DFT results

Within PW91, the (11-20) surface of ordered Sc0.5Ga0.5N in P3m1, trigonal (5.0 Å film) is found to have an ionization potential (IP) of 4.51 eV.
Within PBE+D3(BJ), a 2D sheet of NbSSe in Pm, monoclinic (2 layers) is found to have a workfunction of 5.82 eV.
The (11-20) surface of Ga2NAs in R3m, rhombohedral (7.3 Å film) was studied in revPBE+D3(BJ), where its ionization potential (IP) equals 4.83 eV.
F substituting for O (next to 1 Si and 2 Sn) in Sn3SiO8 in Cmmm (1 in 16) was studied in PBE, where its lattice parameter a equals 6.802 angstrom, its lattice constant b equals 6.616 angstrom, its unit cell dimension c equals 6.274 angstrom, its mean dopant–neighbour distance over the 3 closest atoms equals 2.198 angstrom and its change in average atomic volume equals 3.611 %.
N substituting for S in Ga4Se3S in P3m1 (1 in 4) was studied in PBE+D3(BJ), where its ΔE_sub equals 2.46 eV.
As measured, HfO2 (phase not stated) has an electron affinity of 2.7 eV. Within HSE06@PBE, the (001) surface of rutile HfO2 (8.0 Å film) is found to have an electron affinity χ of 1.66 eV.
Within PBEsol, a neutral As monovacancy (V(As)) in CuAu-I ordered In0.5Ga0.5As in P-4m2, tetragonal (32-atom cell) is found to have a mean outward displacement of first-shell atoms from the defect site of -0.199 angstrom and a largest displacement of a host atom of 0.574 angstrom.
When undoped GaSe (R3m) is measured, the band gap is 2.0 eV. Within PBE+D3, a neutral Se self-interstitial (Se(i)) in gamma-GaSe (28-atom cell) is found to have a calculated largest gap near EF of 0.601 eV and a calculated energy separation between the highest filled and lowest empty states of 0.601 eV.